First-principles data

SrCa2SnTe4 in R-3m was studied in r2SCAN+rVV10, where its formation energy equals -1.5 eV per atom. Ca2GeSiN4 in I-4 was studied in r2SCAN+rVV10, where its formation energy equals -1.2 eV per atom. Within r2SCAN, ThPaCN in P4/mmm is found to have a formation energy of -1.1 eV per atom. Ir (iridium) (no spin) was studied in r2SCAN, where its formation energy equals 0.0 eV per atom. Li2Cr2O7 in P-1 was studied in r2SCAN+rVV10, where its formation energy equals -2.0 eV per atom. ZrCuSiAs in P4/nmm was studied in r2SCAN, where its formation energy equals -0.7 eV per atom. Within PBEsol, SrGe (strontium monogermanide) in P2_12_12_1 is found to have a formation energy of -0.6 eV per atom. AgCuGaAlTe4 in I-4 was studied in HSE06, where its formation energy equals -0.5 eV per atom. Within r2SCAN+rVV10, PdAlTe2 in I-42d is found to have a formation energy of -0.3 eV per atom. ZnO in Cmcm was studied in r2SCAN, where its formation energy equals -1.5 eV per atom. In experiments on ZnO (zincite, P63mc), the formation enthalpy is -1.805 eV/atom (298 K). Within r2SCAN, Ba3Y2Ag2O5Te2 in Cmc2_1 is found to have a formation energy of -2.5 eV per atom. Ti16Ge8O47Se in P1 was studied in HSE06, where its formation energy equals -2.6 eV per atom. Within r2SCAN+U, MnV2O7 in R-3 is found to have a formation energy of -2.1 eV per atom. Within r2SCAN, RbThS2 in R-3m is found to have a formation energy of -1.9 eV per atom. Ti2GeO6 in P321 was studied in r2SCAN, where its formation energy equals -2.8 eV per atom. Within r2SCAN, YThSi2 in C2/c is found to have a formation energy of -0.8 eV per atom. La3ThN4 in Pm-3m was studied in r2SCAN, where its formation energy equals -1.6 eV per atom. Within r2SCAN, cubic KTO is found to have a formation energy of -2.9 eV per atom. Experiment gives KTaO3 (Pm-3m) a formation enthalpy of -1408 kJ/mol (perovskite, powder, calorimetry). Zn11Fe6Ti6O32 in R-3m was studied in r2SCAN+U, where its formation energy equals -2.2 eV per atom. Ti7Al3B20 in P6/mmm was studied in r2SCAN, where its formation energy equals -0.8 eV per atom. Ba2Pd5Ge4 in Cmce was studied in r2SCAN, where its formation energy equals -0.7 eV per atom. Within r2SCAN+rVV10, SrBeI4 in P2_1/c is found to have a formation energy of -1.3 eV per atom. Within r2SCAN+rVV10, BaSr3Ti4O12 in Im-3m is found to have a formation energy of -3.5 eV per atom. Ga2Al5IrO12 in P-1 was studied in HSE06, where its formation energy equals -2.5 eV per atom.